DFT results

Crystal; Space group; Case; measured; Method; Remark; Result
cubic ZnCuMgAu; F-43m; -; -; MS2; -; E_form -0.2 eV/atom
tetragonal Pt4Ru2Sc5Zr; I4/mmm; -; -; PBEsol; -; average volume per atom 17 A^3/atom
Al4CO4; I-4; -; -; PBEsol; without LO-TO splitting; maximum zone-center phonon frequency (no LO-TO splitting) 824 1/cm
trigonal Mg2SiO4; P-3m1; +1.5% isotropic strain within the (0001) plane; unstrained Mg2SiO4 (forsterite, olivine, Pnma): band gap 8.8 eV (approximate); r²SCAN; -; calculated lowest direct band-gap energy E_dir 5.493 eV
monoclinic Ag3ScAs2O8; C2/m; uniaxial strain ε = +3% along [010]; -; MACE-MPA-0 (machine-learned potential); -; average volume per atom 14 A^3/atom
vacancy-ordered double perovskite Rb2SnCl6; Fm-3m; -; optical gap 4.42 eV (powder, diffuse reflectance); WC; -; calculated E_g 2.5 eV
ferroelectric NaNO2; -; -; formation enthalpy -359 kJ/mol (orthorhombic, 298 K); RPA@r²SCAN; -; E_form -0.9 eV/atom
Mg2PtGaO6; R3; -; -; r²SCAN-L; -; electronic DOS in a window of about ±0.4 eV centered on the Fermi energy 0.468 states/eV per atom
B20 PtAl; P213; +1.6% biaxial strain in the (111) plane; -; CHGNet 0.3.0 (machine-learned potential); without LO-TO splitting; maximum zone-center phonon frequency (no LO-TO splitting) 291 1/cm
tetragonal AuBGeO4; I-4; -; -; MACE-MPA-0+D3(BJ) (machine-learned potential); -; E_form -1.5 eV/atom
MgZnS2; Pna21; +0.5% biaxial strain in the (001) plane; -; HISS; -; calculated lowest direct band-gap energy E_dir 4.526 eV
hexagonal MgBaOPo; P63mc; -; -; r²SCAN; -; "lowest Γ-point phonon frequency excluding acoustic modes (imaginary reported as negative) 38.44 1/cm; average ε_∞ 4.972; static refractive index n(0) averaged over directions 2.230"
trigonal Al2MgGe2; P-3m1; -; -; r²SCAN; -; lowest Γ-point phonon frequency excluding acoustic modes (imaginary reported as negative) 95.72 1/cm
orthorhombic AlIn3Sb2As2; Pmm2; -; -; LDA; -; E_form -0.2 eV/atom
1T-SiTe2; -; -; -; rVV10; without LO-TO splitting; maximum zone-center phonon frequency (no LO-TO splitting) 266 1/cm
rhombohedral In2B2PSb3; R3m; -; -; LDA; -; electronic DOS in a window of about ±0.2 eV centered on the Fermi energy 0.182 states/eV per atom